When orthorhombic Mg3TaN3 in #63 is calculated with MACE-MPA-0 (machine-learned potential) (remark: without LO-TO splitting), the top optical phonon is 786 cm⁻¹. We ran SevenNet-l3i5 (machine-learned potential) on SrCo2Al3 in P6/mmm (remark: without LO-TO splitting) and found that its top optical phonon is 340 cm⁻¹. When orthorhombic ZnV2O6 in #38 (biaxially strained by -1% in the (001) plane) is calculated with DFT-PBEsol (remark: without LO-TO splitting), the top optical phonon is 1061 cm⁻¹. Measurements on unstrained ZnV2O6 (C2/m) find a highest zone-centre phonon of 914 cm⁻¹ (powder, Raman). We ran PET-MAD-S 1.6 (machine-learned potential) on tetragonal Pb5C4Ge in #119 (remark: without LO-TO splitting) and found that its top optical phonon is 482 cm⁻¹. We ran Stillinger-Weber (force field) on Cd4ZnSSe4 in R3m (remark: without LO-TO splitting) and found that its top optical phonon is 363 cm⁻¹. When tetragonal Ba2RuN2 in #139 is calculated with DFT (r2SCAN) (remark: without LO-TO splitting), the top optical phonon is 840 cm⁻¹. We ran r2SCAN+D3(BJ) on monoclinic TiTe3 in #11 (remark: without LO-TO splitting) and found that its top optical phonon is 258 cm⁻¹. When cubic Co3Pt in #221 is calculated with AM05 (remark: without LO-TO splitting), the top optical phonon is 224 cm⁻¹. We ran PET-MAD-S 1.6 (machine-learned potential) on tetragonal ordered Mg0.2Hg0.4Zn0.4Se in #119 (remark: without LO-TO splitting) and found that its top optical phonon is 319 cm⁻¹. When ZrSn3S6Te2 in P3m1 is calculated with rVV10 (remark: without LO-TO splitting), the top optical phonon is 312 cm⁻¹. When tetragonal MgSnN2 in #141 is calculated with SG4 (remark: without LO-TO splitting), the top optical phonon is 581 cm⁻¹. When monoclinic PdAuZn in #8 (biaxially strained by -2.25% in the (001) plane) is calculated with DFT-PBEsol (remark: without LO-TO splitting), the top optical phonon is 209 cm⁻¹.